Simulation summary

We ran PBE+D3(BJ) on SbNbBi2Br2 (P-6m2) (on the lattice of SbNbBi2I2) and found that its average nearest-neighbour interatomic distance is 3.024 angstrom and its mean distance d_avg of the 3 nearest atoms from the Br site is 3.029 angstrom.
When VNbO4 (I-4m2) is calculated with PBEsol, the formation energy is -2.56 eV/atom.
We ran PET-OMat-S+D3(BJ) (machine-learned potential) on anatase HfO2 (I41/amd) and found that its average volume per atom is 14.0 Å3/atom. Measurements on HfO2 (P21/c) find a volume of 11.53 Å³/atom (diffraction).
When a 2D form of HfZr2S6 (+0.75% uniaxial strain in its plane, at right angles to a shortest lattice vector) is calculated with PBE, the theoretical smallest valence-to-conduction band gap at the same k-point is 1.120 eV.